Computed values

optB88-vdW predicts that the Bi_Ta defect in A15 SnTa3 (substituted fraction x = 1/24) has an electronic density of states near the Fermi level (within about 0.4 eV) of 0.802 states/eV per atom.

r2SCAN+SOC gives Cd substituting for Ag in Pt3Ag in I4/mmm (1 in 8) an electronic density of states near the Fermi level (within about 0.4 eV) of 0.960 states/eV per atom.

GGA-PBEsol gives the neutral C_i defect in In4Pd2Rh in I4/mmm (28 atoms per supercell) an electronic density of states near the Fermi level (within about 0.4 eV) of 0.444 states/eV per atom.

HSE12 predicts that the Sb_Ru defect in L21 AlRu2Nb (with 25% antimony) has an electronic density of states near the Fermi level (within about 0.4 eV) of 0.246 states/eV per atom.

GGA-PBEsol predicts that the Sn_Co defect in L12 Pt3Co (substituted fraction x = 1/8) has an electronic density of states near the Fermi level (within about 0.4 eV) of 1.282 states/eV per atom, a spin polarisation of the electronic states near the Fermi level of -41.34 %, a total spin moment per cell of 20.21 μB and a largest on-site spin moment of 1.993 μB.

HSE06 gives Pb3Sr5F in Fmmm an electronic density of states near the Fermi level (within about 0.4 eV) of 0.497 states/eV per atom.

HSE12s predicts that Ag substituting for Nb in NbIr in P4/mmm (1 in 16) has an electronic density of states near the Fermi level (within about 0.4 eV) of 0.642 states/eV per atom.

GGA-PBEsol predicts that the Ge_Si defect (site 4 of 5) in Ni4RuSi10 in R-3m (with 3.33% germanium) has an electronic density of states near the Fermi level (within about 0.4 eV) of 0.269 states/eV per atom.

In experiments on AlCo2Nb (Fm-3m), the ordered moment is 0.67 μB (for Co). LAK gives L21 AlCo2Nb an electronic density of states near the Fermi level (within about 0.4 eV) of 0.241 states/eV per atom, a spin polarisation of the electronic states near the Fermi level of 84.59 % and a largest on-site spin moment of 1.284 μB.

r²SCAN gives the neutral H_i defect in CuY3Mg3Ge2 in P-62m (27 atoms per supercell) an electronic density of states near the Fermi level (within about 0.4 eV) of 0.370 states/eV per atom.

MS-B86bl predicts that the As_Sb defect (site 1 of 3) in AuNi3Sr2Sb4 in C222 (substituted fraction x = 1/12) has an electronic density of states near the Fermi level (within about 0.4 eV) of 0.488 states/eV per atom.

HSE12s predicts that Pd4PtSe8 in R-3m has an electronic density of states near the Fermi level (within about 0.4 eV) of 0.233 states/eV per atom.

HSE06 gives Zr2VAl3 in R-3m an electronic density of states near the Fermi level (within about 0.4 eV) of 0.613 states/eV per atom.

r2SCAN+D3(BJ)-ATM gives the Pt_Pd defect in Cu9Pd2Rh in P4/mmm (substituted fraction x = 1/8) an electronic density of states near the Fermi level (within about 0.4 eV) of 0.551 states/eV per atom.

TM gives the As_Al defect (next to 1 N) in Al8C3N4 in R-3m (substituted fraction x = 1/24) an electronic density of states near the Fermi level (within about 0.4 eV) of 0.129 states/eV per atom.

GGA-PBEsol predicts that RhCo4SrP2 in Immm has an electronic density of states near the Fermi level (within about 0.4 eV) of 1.105 states/eV per atom, an arithmetic mean of the Voigt and Reuss shear moduli of 85.32 GPa, a Hill-averaged Young's modulus of 216.2 GPa, a frequency of the highest optical mode at Γ in the computed cell of 417.0 cm-1, an excess enthalpy over a mechanical mixture of Immm SrRh5P2 and Immm SrCo5P2 of -0.241 meV per atom and a Poisson's ratio (Voigt–Reuss–Hill average) of 0.267.

GGA-PBEsol gives the Cr_Pt defect in L10 PtCo in P4/mmm (with 25% chromium) an electronic density of states near the Fermi level (within about 0.4 eV) of 1.519 states/eV per atom, a spin polarisation of the electronic states near the Fermi level of 0.11 %, a total spin moment per cell of 6.92 μB and a largest on-site spin moment of 1.587 μB.

r²SCAN gives the Al_Pt defect (next to 8 Pt and 4 V) in Pt6CrV in P4/mmm (substituted fraction x = 1/24) an electronic density of states near the Fermi level (within about 0.4 eV) of 0.801 states/eV per atom, a spin polarisation of the electronic states near the Fermi level of 56.01 %, a total spin moment per cell of 18.31 μB and a largest on-site spin moment of 3.410 μB.

r²SCAN gives Mg substituting for Zn (next to 12 Zn) in PdZn7 in Fm-3m (1 in 28) an electronic density of states near the Fermi level (within about 0.4 eV) of 0.239 states/eV per atom.

HSE06+D3(BJ) gives the neutral S_Mo defect (next to 4 S and 2 Se) in VMoS2Se2 in Pm (24 atoms per supercell) an electronic density of states near the Fermi level (within about 0.4 eV) of 0.166 states/eV per atom, a spin polarisation of the electronic states near the Fermi level of -3.15 %, a total spin moment per cell of 4.032 μB and a largest on-site spin moment of 1.167 μB.

GGA-PBEsol gives MgCu8In3 in P3m1 an electronic density of states near the Fermi level (within about 0.4 eV) of 0.265 states/eV per atom.

HSE12s gives Ga3BN2P2 in P3m1 an electronic density of states near the Fermi level (within about 0.4 eV) of 0.032 states/eV per atom.

LDA gives a neutral Mg vacancy in Mg2ScZn9 in C2/m (36-atom cell) an electronic density of states near the Fermi level (within about 0.4 eV) of 0.368 states/eV per atom.

r2SCAN+SOC predicts that B substituting for N (4-fold site) in Hf4N5 in I4/m (1 in 20) has an electronic density of states near the Fermi level (within about 0.4 eV) of 0.177 states/eV per atom.

HSEsol predicts that the neutral O_i defect in Nb3TaZr4N8 in Amm2 (32 atoms per supercell) has an electronic density of states near the Fermi level (within about 0.4 eV) of 0.271 states/eV per atom.

r²SCAN predicts that Rh7FeMn4Si4 in P-43m has an electronic density of states near the Fermi level (within about 0.4 eV) of 0.269 states/eV per atom, a spin polarisation of the electronic states near the Fermi level of 62.50 % and a largest on-site spin moment of 3.720 μB.

SCAN+rVV10 predicts that Al substituting for B (6-fold site) in Ru2B3 in P63/mmc (1 in 24) has an electronic density of states near the Fermi level (within about 0.4 eV) of 0.220 states/eV per atom.

r²SCAN predicts that Pd3Pt2 in I4/mmm has an electronic density of states near the Fermi level (within about 0.4 eV) of 1.598 states/eV per atom.

GGA-PBEsol gives a neutral S vacancy (2-fold site) in HfSnS2Se2 in C2 (24-atom cell) an electronic density of states near the Fermi level (within about 0.4 eV) of 0.201 states/eV per atom.

vdW-DF2 gives YLu5Ru4Ni2 in I4/mmm an electronic density of states near the Fermi level (within about 0.4 eV) of 0.497 states/eV per atom.

AM05 gives a neutral Zn-on-Pt antisite (3-fold site) in Sr3Pt4Zn4 in Immm (33-atom cell) an electronic density of states near the Fermi level (within about 0.4 eV) of 0.367 states/eV per atom.

PBEsol+SOC predicts that 2H-NbSe2 has an electronic density of states near the Fermi level (within about 0.4 eV) of 0.734 states/eV per atom.